niccolite (nickel arsenide), (11-22) slab, spin-unpolarized
functional: r²SCAN
surface energy: 0.95 J/m2

B2TeS2 (space group P1)
functional: r2SCAN+rVV10
energy of formation: -0.37 eV/atom

LaRhS3 (space group Pnma)
functional: r²SCAN
net moment: 0.00 μB/atom

Cu2VS2 (space group P1)
functional: r2SCAN+rVV10
net moment: 0.00 μB/atom

Ni2Fe10O15(SeO3)2 (space group R32), double counting: following, kelvin: 600
functional: PBEsol+DMFT at 600 K
magnetic ions' share of the states at the poorer edge of the gap by DMFT, taken as 0 if there is no gap or a wide band sets it: 41 %

CrSiO4(TeO3) (space group R-3m)
functional: r2SCAN+rVV10
net moment: 0.00 μB/atom

Sr2MgS3 (space group P6_3/mmc)
functional: r2SCAN+rVV10
density: 3.38 g/cm³
cohesive energy: 4.53 eV/atom

Co2Ni (space group Pnma)
functional: r²SCAN
net moment: 1.45 μB/atom

In2WN4 (space group Imma)
functional: r²SCAN
density: 8.50 g/cm³
energy above competing phases: 75 meV/atom
cohesive energy: 4.74 eV/atom

SrRu2O6 (space group Pnma)
functional: r²SCAN
net moment: 0.00 μB/atom

Nb4Cr3Cu3 (space group Cm)
functional: r²SCAN
volume: 14.6 Å³/atom

Cr3Mn3In2 (space group P4/mmm)
functional: r²SCAN
net moment: 0.04 μB/atom

Co2NiAs (space group Cmcm), (010) surface
functional: r²SCAN
surface energy: 0.85 J/m2

LiRuO3 (space group R3c)
functional: HSE
largest atomic moment: 1.44 μB
magnetisation: 0.00 T
lead of parallel spins over the best other order: -141 meV per magnetic atom

BiRh3S6 (space group P2/c)
functional: r2SCAN+rVV10
net moment: 0.00 μB/atom

WNi4 (space group I4/m), (121) surface, no spin
functional: r²SCAN
surface energy: 2.63 J/m2

Pd3AgGe (space group P21/c)
functional: r²SCAN
volume: 15.5 Å³/atom

Na2CuO2 (space group Cmc2_1)
functional: HSE
remark: the magnetic order is undecided
largest atomic moment: 0.68 μB
magnetisation: 0.19 T
lead of parallel spins over the best other order: 0.0 meV per magnetic atom

Cu3VO6 (space group P-1)
functional: HSE
net moment: 0.00 μB/atom

Ra4AcThMo2O12 (space group Cc)
functional: HSE
theoretical band gap: 1.59 eV

Ti2VN3 (space group P2/c)
functional: r²SCAN
largest atomic moment: 1.35 μB
magnetisation: 0.00 T
size of the spin polarisation at Fermi level: 0.00 %
lead of parallel spins over the best other order: -193 meV per magnetic atom

MnRuGa2 (space group Fm-3m)
functional: r²SCAN
volume: 13.8 Å³/atom

VF3 (space group R-3c)
functional: r2SCAN+U+rVV10
volume: 11.9 Å³/atom
measured: volume = 12.95 Å³/atom (diffraction)

ScNb3Fe8 (space group P3m1)
functional: r²SCAN
net moment: 1.35 μB/atom

CaMg15Si8 (space group F-43m)
functional: r²SCAN
shear modulus: 46 GPa
Young's modulus: 109 GPa

VWSn2 (space group Cmmm)
functional: r²SCAN
volume: 20.6 Å³/atom

Ba2Zn3Se5 (space group I-4m2)
functional: r²SCAN
volume: 26.0 Å³/atom

NbCuSiSb (space group P4/nmm)
functional: r2SCAN+rVV10
density: 7.82 g/cm³
energy above competing phases: 276 meV/atom
cohesive energy: 4.76 eV/atom
states at Fermi level: 0.39 per eV per atom

MgMoF8 (space group P4/mcc)
functional: r2SCAN+rVV10
density: 3.98 g/cm³
energy above competing phases: 183 meV/atom
cohesive energy: 4.36 eV/atom

Pt2Zn3Sn2 (space group P63/mmc), no spin
functional: r²SCAN
density: 10.77 g/cm³
cohesive energy: 3.66 eV/atom
states at Fermi level: 0.25 per eV per atom

ordered Ga0.5Al1.5O3 (space group P-1)
functional: r²SCAN
volume: 8.8 Å³/atom

SrMnO2(SO4) (space group P2_1/c)
functional: r2SCAN+U
net moment: 0.00 μB/atom